DFT results

DFT (r2SCAN) gives spinel Sc2MnSe4 (-4.5% uniaxial strain parallel to [001]) a highest spin moment of any atom of 4.337 Bohr magnetons. Experiment gives unstrained Sc2MnSe4 (Fd-3m) an ordered moment of 3.57 μB (for Mn, 1.25 K, neutron powder diffraction).
DFT (LDA) gives a 2D form of vanadium disulfide (uniaxial ΔL/L_0 = +0.75% along the in-plane direction orthogonal to a shortest lattice vector) a work function φ of 5.67 eV.
MACE-MPA-0+D3(BJ) (machine-learned potential) predicts that cubic HfNiGe in F-43m, #216 (ε_biax = +2% in the (001) plane) (remark: without LO-TO splitting) has an ω_max(Γ) of 222 cm⁻¹.
CHGNet 0.3.0 (machine-learned potential) gives LaRu2P2 in I4/mmm (+2.4% biaxial strain in the (110) plane, other dimensions held) an energy relative to the unstrained structure of 14.02 meV/atom and a mean in-plane normal stress in the tension-positive convention of 4.743 GPa.